The (110) surface of orthorhombic ordered CuHg0.5Zn0.5 [Pmmm, No. 47] (8.6 Å thick) was studied in DFT-PBE (remark: doubtful: it includes the strain energy of another functional's geometry), where its surface formation energy equals 0.6 J/m².

Within DFT-PBE, trigonal Hf2ZrS6 (hafnium zirconium sulfide) [P-3m1, No. 164] is found to have a calculated max. energy gap near E_F of 0.730 eV and a calculated occupied-unoccupied gap of 0.730 eV.

Within DFT-PBEsol, the (100) surface of orthorhombic CoNiCu intermetallic [Imm2, No. 44] (6.1 Å thick) is found to have an electron work function of 4.6 eV.

orthorhombic PdNi intermetallic [Pmmn, No. 59] was studied in EAM (force field), where its volume equals 13 Å³/atom.

Within PET-OMat-S (machine-learned potential), a copper substitutional on zinc in MoSi2-type Ti2Zn (sublattice concentration 1/9) is found to have a ΔE_sub of 0.2 eV.

A nanosheet of monoclinic ordered GeS0.5Se0.5 [P2_1/m, No. 11] (1 layer thick) was studied in revPBE, where its conduction band minimum below the vacuum level equals 3.2 eV.

hexagonal HgS (mercury sulfide) [P6_3mc, No. 186] was studied in DFT-PBEsol, where its volume equals 26 Å³/atom. As measured, HgS (F-43m) has a volume of 25.05 Å³/atom (diffraction).

monoclinic AuCu2AsSe3S [Cm, No. 8] was studied in DFT-PBE, where its volume equals 23 Å³/atom.

Within DFT-PBE, tetragonal Cs2TiBrICl4 [I4mm, No. 107] (remark: doubtful: it includes the strain energy of another functional's geometry) is found to have a heat of formation of -1.7 eV atom⁻¹.

Within DFT-PBE, the (11-20) surface of trigonal AuCuSnBi intermetallic [P3m1, No. 156] (6.7 Å thick) is found to have a surface formation energy of 0.6 J/m².

A neutral vacant arsenic site in wurtzite GaAs [P6_3mc, No. 186] (calculated in a cell of 36 atoms) was studied in DFT-PBEsol, where its average outward relaxation of the first-neighbor shell around the defect equals -0.196 Å and its greatest distance moved by any host atom equals 0.379 Å.

rhombohedral CdGeN2 [R3m, No. 160] was studied in DFT-PBE (remark: doubtful), where its average DOS within approximately ±0.4 eV of the Fermi level equals 0.120 states/eV per atom.